Computed values

Compound & Space group & Case & Theory & Result & experimental value \\
\hline
RbPd$_2$Sb$_2$ & C2/m & - & phonons alone in r2SCAN, at 300 K & r2SCAN electron mean free path at 300 K 6.4 nm & - \\
Rh2O3 & Pbcn & - & DD-r2SCANH with spin-orbit coupling & calculated band gap E$_g$ 1.67 eV & Rh2O3 (corundum, R-3c): optical gap 1.22 eV (298 K, indirect, reflectance) \\
InPS4 & I-4 & gap: G0W0 & the Bethe-Salpeter equation (on r2SCAN's bands, from G0W0's gap) & calculated E$_{opt}$ (lowest bright exciton, QP gap from G0W0) 3.88 eV & - \\
AlBS$_4$ & C2/m & - & DFT-r2SCAN & ΔH$_f$ -0.63 eV per atom & - \\
PtUO$_4$ & Immm & temperature: 600, doping: 20 & a relaxation time of 10 fs in r2SCAN with spin-orbit coupling & n-type PF_max (600 K, τ = 10 fs) 13.4 μW/(cm K²); p-type power factor maximised over carrier concentration at 600 K for a 10 fs scattering time 35.7 μW/(cm K²) & - \\
ordered GeBr$_{0.5}$Cl$_{3.5}$ & R3m & - & rev-vdW-DF2 & ΔH$_f$ -0.97 eV per atom & - \\
K$_4$AuBO$_3$ & P$\bar{6}$m2 & - & DFT-HSE06 & calculated minimum direct band gap 2.38 eV & - \\
LuOI & P4/nmm & - & HSE06+D3 & volume 21.7 Å³ per atom & volume 22.80 Å³/atom (293 K, diffraction) \\